Formula & Symmetry & System & Method & Remark & Result & measured \\
\hline
In₂Al₂P₃Sb & R3m, No. 160 & -1% (112̄0) biaxial strain & PET-OMat-S (machine-learned potential) & - & E_strained − E_unstrained 2.041 meV per atom; mean in-plane normal stress in the tension-positive convention -1.260 GPa & - \\
SrCu₂SiSe₂Te₂ & C2, No. 5 & cell parameters taken from BaCu₂SiSe₂Te₂ & HSE06 & - & calculated lowest direct band-gap energy E_dir 2.183 eV & - \\
MgB & R3̄m, No. 166 & - & PBEsol & - & K0 94 GPa & - \\
diantimony pentoxide & C2/c, No. 15 & - & r2SCAN0 & - & atomic volume 11.2 Å³ per atom & volume = 11.37 Å³/atom (diffraction) \\
NiMoF₆ & R3̄, No. 148 & - & PBEsol & - & net spin moment 0.00 μB/atom & - \\
Cs₄CuAu₂Ag & Pmm2, No. 25 & - & AM05 & - & calculated bandgap 0.00 eV & - \\
Ca₂SbN₃ & C2/c, No. 15 & - & HSE06 & - & frequency of the highest optical mode at Γ in the computed cell 680.6 cm-1 & - \\
ReMo₂S₅Te & Cm, No. 8 & - & r2SCAN+D3(BJ) & - & mass density 6.469 g/cc; nearest-neighbor distance averaged over all atoms 2.423 Å; length of lattice vector a 5.581 Å; lattice parameter b 9.607 Å; length of lattice vector c 6.604 Å; conventional unit cell angle β 105.1 deg & - \\
aluminium niobate & F4̄3m, No. 216 & P = 4 GPa & PBEsol & without LO-TO splitting & highest phonon wavenumber at q = 0 (without LO–TO splitting) 1088 cm-1 & - \\
Ti₂Ni & I4/mmm, No. 139 & +1.2% (001) biaxial strain & LDA & - & lowest optical-branch frequency at the BZ center (negative for an imaginary mode) 175.8 cm-1 & - \\
TaSi2C3 & P63mc & - & MACE-MPA-0 (machine-learned potential) & - & lowest optical-branch frequency at the BZ center (negative for an imaginary mode) 51.99 cm-1 & - \\
CaMgPH & R3̄m, No. 166 & - & HSE06 & - & calculated bandgap 2.05 eV & - \\
Pb₄Zn₂SeTe₅ & P3m1, No. 156 & - & r2SCAN & doubtful: this method may have relaxed the cell to another structure than the given one & orientationally averaged effective hole mass (harmonic average) 0.724 mₑ & - \\
BeAg2GeTe3Se & P1 & on the lattice of BeAg2SnTe3Se & PET-OMAD-S (machine-learned potential) & without LO-TO splitting & highest phonon wavenumber at q = 0 (without LO–TO splitting) 421 cm-1 & - \\
titanium mononitride & P6₃/mmc, No. 194 & initial space group P63/mmc & r2SCAN & - & intrinsic resistivity at 300 K 18.7 μΩ-cm & TiN (Fm-3m): resistivity = 22 μΩ cm (298 K) \\
Ta₂VAlN₂ & P4/nmm, No. 129 & - & r2SCAN & - & calculated bandgap 0.00 eV & - \\
CaAg5Mg & I-4m2 & - & HSE12s & - & DOS within ~0.2 eV of EF 0.339 states/eV per atom & - \\
Ga₆AlP₅As₂ & R3m, No. 160 & - & PBEsol & - & elastic stiffness c13 38.57 GPa; elastic stiffness c33 164.7 GPa; elastic stiffness c44 43.24 GPa; Voigt-Reuss-Hill Poisson ratio ν_VRH 0.246; calculated Vickers hardness (empirical relation) 7.402 GPa; longitudinal acoustic velocity (polycrystalline average) 5.841 km/s & - \\
La₂Zn₂PSbO₂ & P4mm, No. 99 & +3% axial strain in the [100] direction & GAM & - & E_strained − E_unstrained 5.749 meV per atom; uniaxial stress (+ tensile, − compressive) 3.172 GPa & - \\
TaWSe₃S & Pm, No. 6 & +1.5% (001) biaxial strain, out-of-plane dimension fixed & rMS-RPBEl & - & calculated bandgap 0.00 eV & - \\
Cu2HgGeS2Se2 & Fmm2 & - & r2SCAN & without LO-TO splitting & highest phonon wavenumber at q = 0 (without LO–TO splitting) 338 cm-1 & - \\
Li₂ZnGeTe₂Se₂ & P1, No. 1 & - & B3LYP & - & calculated lowest direct band-gap energy E_dir 2.704 eV & - \\
Ti4Ru3Ag & Pmmm & on the lattice of Ti4Ru3Cu & LDA & - & DOS within ~0.2 eV of EF 0.675 states/eV per atom & - \\
InGaSSe & Cm & -0.75% biaxial strain in the (001) plane & r2SCAN+D3(BJ) & - & longest Ga bond length in the first coordination shell 2.611 Å; strain along the (001) plane normal 1.882 % & - \\
Hg₂SnGeAs₄ & I4̄, No. 82 & - & r2SCAN & - & lowest optical-branch frequency at the BZ center (negative for an imaginary mode) 22.34 cm-1 & - \\
Zn2Ge2P2SbAs & P1 & +2.4% biaxial strain in the (001) plane & r2SCAN & - & atomic volume 23.0 Å³ per atom & - \\
Sr4SnS5 & R-3m & - & OFR2 & - & atomic volume 26.3 Å³ per atom & - \\
triclinic CuWO4 & P-1 & - & PBEsol & not the ground state; doubtful: two programs disagree under PBEsol & net spin moment 0.16 μB/atom & - \\
Mo2GeN & P63/mmc & - & PBEsol & doubtful: it relaxed to a cell whose proportions differ from the given one's by over 8% & DOS within ~0.2 eV of EF 0.865 states/eV per atom & - \\
MgInNO & Pmc21 & - & r2SCAN & - & electron effective mass m* 0.18 mₑ & - \\
Na₂AsF₅ & I4mm, No. 107 & - & r2SCAN & - & ΔEf -2.52 eV atom⁻¹ & - \\
PtNiGe & P4/nmm, No. 129 & - & PBEsol & - & ρ0λ within the basal plane 26.39 10⁻¹⁶ Ω m²; ρλ figure of merit for c-axis transport 35.68 10⁻¹⁶ Ω m²; Voigt-Reuss-Hill Poisson ratio ν_VRH 0.407; longitudinal acoustic velocity (polycrystalline average) 4.439 km/s; vt (polycrystal) 1.760 km/s; θD from elastic constants 249.8 K & - \\